Calculated properties

compound & space group & case & theory & result & experimental value \\
\hline
MgNiCr$_4$O$_8$ & F$\bar{4}$3m & +3.6% (111) biaxial strain & GGA-PBE & maximum atom-resolved spin moment 2.823 μ_B & - \\
Tl$_2$CoGaF$_7$ & Imma & - & r²SCAN & maximum atom-resolved spin moment 2.780 μ_B & - \\
Y2FeCoO6 & P21/c & - & r²SCAN & maximum atom-resolved spin moment 3.990 μ_B & - \\
LiAg3V4O12 & Cm & - & PBE+U & maximum atom-resolved spin moment 0.000 μ_B & - \\
rhombohedral BFO & - & - & LDA & maximum atom-resolved spin moment 3.539 μ_B & ordered moment 3.8 μB (for Fe, approximate) \\
Rb$_4$SrMn$_3$F$_{12}$ & R$\bar{3}$m & - & r²SCAN & maximum atom-resolved spin moment 4.600 μ_B & - \\
cubic perovskite rubidium manganese trifluoride & - & -3% (001) biaxial strain & GGA-PBEsol & maximum atom-resolved spin moment 4.357 μ_B; average of the two in-plane principal stresses (tension taken as positive) -4.665 GPa & - \\
FeNiO$_2$ & P3m1 & -1.2% (0001) biaxial strain & GGA-PBE & maximum atom-resolved spin moment 3.628 μ_B; average of the two in-plane principal stresses (tension taken as positive) -3.274 GPa & - \\
KMoTl$_2$F$_6$ & Fm$\bar{3}$m & - & HSE06@PBE & maximum atom-resolved spin moment 2.456 μ_B & - \\
Co$_2$InVO$_6$ & Cmcm & - & PBE+U & maximum atom-resolved spin moment 2.710 μ_B & - \\
Fe$_3$Co$_2$Ni & P4/mmm & -1% (100) biaxial strain & GGA-PBE & maximum atom-resolved spin moment 2.788 μ_B; average of the two in-plane principal stresses (tension taken as positive) -0.682 GPa & - \\
NaMnBi & P4/nmm & - & vdW-DF-cx & maximum atom-resolved spin moment 4.161 μ_B & ordered moment 4.58 μB (PbFCl type, for Mn, extrapolated to 0 K) \\
Cu$_2$SnGeO$_6$ & R3 & - & LDA & maximum atom-resolved spin moment 0.629 μ_B & - \\
PrBiTe2Cl2 & P4mm & - & LDA & maximum atom-resolved spin moment 2.020 μ_B & - \\
BaCa$_3$Mn$_4$F$_{16}$ & Cm & - & r²SCAN & maximum atom-resolved spin moment 4.610 μ_B & - \\
AgCrSe$_2$ (silver chromium diselenide) & R3m & antiferromagnetic order between adjacent (10$\bar{1}$0) planes & LDA & maximum atom-resolved spin moment 2.942 μ_B & AgCrSe2 (hexagonal delafossite-type, polar R3m): ordered moment 2.53 μB (for Cr, 1.5 K, neutron powder diffraction) \\
Mn$_2$SeTe & C222 & -1% strain applied along the [001] axis & GGA-PBEsol & maximum atom-resolved spin moment 3.858 μ_B; ΔE vs. the undeformed cell 0.154 meV per atom; uniaxial stress (tension positive) -0.188 GPa & - \\
Ni2Sn3O8 & C2 & - & r²SCAN & maximum atom-resolved spin moment 1.640 μ_B & - \\
HCrO2 & Pnma & - & LDA & maximum atom-resolved spin moment 3.070 μ_B & - \\
Sr4Ti2MnO10 & I4/mmm & - & PBE+U & maximum atom-resolved spin moment 3.210 μ_B & - \\
Mn4ZnAlO8 & F-43m & - & r²SCAN & maximum atom-resolved spin moment 4.040 μ_B & - \\
Cr$_2$AuO$_4$ & Fd$\bar{3}$m & - & PBE+U & maximum atom-resolved spin moment 2.960 μ_B & - \\
Mn$_2$SbCl & P4mm & - & TPSS & maximum atom-resolved spin moment 3.610 μ_B & - \\
YGdO$_3$ & P3m1 & - & r²SCAN & maximum atom-resolved spin moment 6.749 μ_B & - \\